First-principles data

## SrSi2 [P4332], (001) surface, 9.7 Å film
DFT (PBE) results
remark: doubtful: it includes the strain energy of another functional's geometry
surface energy: 0.8 J/m2

## wurtzite SiGe [P63mc], (11-20) surface, 9.9 Å film, hydrogen-capped
HSE06@PBE results
electron affinity: 3.0 eV

## ZrSiC2 [R3m], Zr_Si× defect, relative to the pure elements, supercell of 28 atoms
LAK results
remark: doubtful: it includes the strain energy of another functional's geometry
defect formation energy: -0.4 eV

## HAlO2, two-dimensional (2D) nanosheet
DFT (PBEsol) results
electron affinity: 1.4 eV

## ordered Sn0.5Si0.5O2 [C2]
DFT (PBE) results
mean electron mass: 0.57 m_e

## alpha-Tl
DFT (PBEsol) results
lattice constant a: 3.429 Å
lattice constant c: 5.536 Å
density: 12.04 g/cm³
mean distance to the nearest neighbour: 3.403 Å
shortest distance between two atoms: 3.403 Å
experimental value: a = 3.457, c = 5.525 Å (hcp, 291 K), density = 11.85 g/cm³ (α, hexagonal, 293 K)

## ordered CdS0.5Se0.5 (1 0 0) [P4/nmm], 8.0 Å thick film
DFT (r2SCAN) results
electron affinity: 4.5 eV

## Cu2ZnSnS4 [I-4], Cr_Sn defect, 1 of 4 replaced
SevenNet-0 (machine-learned potential) results
substitution energy: -0.2 eV

## otavite (CdCO3) [R-3c]
DFT (PBEsol) results
hole mass (harmonic mean over directions): 1.642 m_e
highest zone-centre vibration of the computed cell: 1389 cm⁻¹

## CsGeI3 [R3m]
r²SCAN+rVV10 results
computed widest gap near the Fermi level: 1.221 eV
computed gap between filled and empty levels: 1.221 eV
experimental value: band gap = 1.63 eV

## calcite-type AlBO3 [R-3c]
MACE-MPA-0 (machine-learned potential) results
energy of formation: -2.9 eV/atom

## FeCo2, (0001) surface slab, around 12 Å thick, {111} surface in the parent cubic setting, substitutional Pd on the outermost Co sites
DFT (PBEsol) results
mean distance to the nearest neighbour: 2.452 Å
height between the outermost atoms: 10.54 Å
distance from a replaced site to the nearest atom of the rest of the film: 2.632 Å